When tetragonal NbO₆Pb₂Sc (P4/mmm) is calculated with DFT-PBEsol, the theoretical band gap E_g is 1.38 eV. Experimentally, NbO6Pb2Sc (alloy, Pm-3m) has a band gap of 3.2 eV (optical absorption edge).

When Zr2NbN3 (Immm) (+2.4% biaxial strain in the (001) plane) is calculated with DFT-PBE, the largest Nb–ligand distance in the first coordination shell is 2.320 Å and the out-of-plane strain normal to (001) is -1.820 %.

We ran PBEsol+U on orthorhombic GeHfO₈Si₂ (Immm) and found that its average volume per atom is 9.4 Å3/atom.

When cubic Na₂NbO₆V (Fm-3m) is calculated with DFT (LDA) (remark: doubtful), the hole eff. mass (directional harmonic avg.) is 1.503 m0.

We ran DFT-r2SCAN on cubic BiO₃Ti (Pm-3m) and found that its DOS within ~0.2 eV of E_F is 0.472 states/eV per atom.

We ran DFT-PBEsol on rhombohedral As₅In₇PSb (R3m) and found that its formation energy per atom is -0.16 eV per atom.

We ran PET-OMat-S (machine-learned potential) on Cu4As2S (P4/mmm) and found that its frequency of the lowest Γ-point optical mode (negative values denote imaginary frequencies) is -72.41 1/cm.

When CdGa2S4 (Fd-3m) is calculated with PET-OMat-S (machine-learned potential), the bulk modulus is 70 GPa.

When hexagonal ordered In₀.₅Ga₀.₅S₀.₅Se₀.₅ (P-6m2) is calculated with PET-MAD-S 1.6+D3(BJ) (machine-learned potential), the elastic constant C44 is 10.43 GPa and the Poisson's ratio ν_H in the Hill approximation is 0.262.

We ran optB88-vdW on baddeleyite-type O₂Ti (P2₁/c) and found that its average volume per atom is 9.8 Å3/atom. In experiments on it, the volume is 8.68 Å³/atom (diffraction).

When GeSiO4 (I41md) is calculated with HSE06@PBE, the theoretical band gap E_g is 4.49 eV.

We ran MS2 on tetragonal CuLa₂O₆V (P4/mmm) and found that its DOS within ~0.2 eV of E_F is 0.288 states/eV per atom, its spin polarisation near the Fermi level is 68.55 % and its highest spin magnetic moment among all atomic sites is 1.036 μB.

When monoclinic Ni₂PdSi₄Ti (Pm) is calculated with DFT-PBEsol, the formation energy per atom is -0.52 eV per atom.

When B2 PtAl (Pm-3m) (+1.5% biaxial strain in the (001) plane) is calculated with MEAM (force field), the average volume per atom is 14.1 Å3/atom.

When rhombohedral ordered GeSSe₀.₂₅Te₀.₇₅ (R3m) is calculated with DFT-PBEsol, the DOS within ~0.4 eV of E_F is 0.322 states/eV per atom.

We ran DFT-PBE on tetragonal FeMn₆Ni₇ (P4/mmm) ((001) in-plane biaxial strain of -3%) and found that its DOS within ~0.4 eV of E_F is 0.812 states/eV per atom, its spin polarisation near the Fermi level is -49.52 %, its highest spin magnetic moment among all atomic sites is 3.530 μB and its mean in-plane normal stress in the tension-positive convention is 0.160 GPa.

We ran DFT-PBEsol on Al2Cu (I4/mmm) (at 12 GPa) and found that its frequency of the lowest Γ-point optical mode (negative values denote imaginary frequencies) is 196.3 1/cm.

We ran DFT-r2SCAN on WSiC2 (P3m1) (remark: without LO-TO splitting) and found that its top zone-centre optical mode is 778 1/cm.

We ran HSE06@PBE on YTaO4 (P-4m2) and found that its theoretical E_g (direct) is 4.704 eV. As measured, YTaO4 (C2/c) has a band gap of 5.0 eV (transmittance).

We ran PBE+D3(BJ) on Mo4S4SeTe3 (Pm) and found that its theoretical E_g (direct) is 0.994 eV.

When K2NiF4-type O₄SnSr₂ (I4/mmm) is calculated with DFT-PBEsol, the hole eff. mass (directional harmonic avg.) is 1.333 m0.

When orthorhombic ordered Ba₀.₅Sr₀.₅TiO₃ (Pmm2) (at a pressure of 3 GPa) is calculated with DFT-PBEsol, the frequency of the lowest Γ-point optical mode (negative values denote imaginary frequencies) is -35.27 1/cm, the mean high-frequency relative permittivity is 6.402 and the orientationally averaged refractive index in the long-wavelength limit is 2.530. Experimentally, Ba0.5Sr0.5TiO3 (alloy, Pm-3m) has an electronic permittivity of 5.43 (298 K, square of refractive index, film deposited at 25% OMR, refractive index squared) and a refractive index of 2.37 (film, at 600 nm, 298 K).

We ran DFT-PBEsol on CuPt-ordered GaP₀.₅As₀.₅ and found that its average volume per atom is 21.8 Å3/atom.

When tetragonal AsNb (I4₁md) (uniaxially strained by +2.4% along [001]) is calculated with DFT-PBEsol, the average volume per atom is 17.3 Å3/atom. Experimentally, unstrained AsNb (I41md) has a volume of 17.39 Å³/atom (diffraction).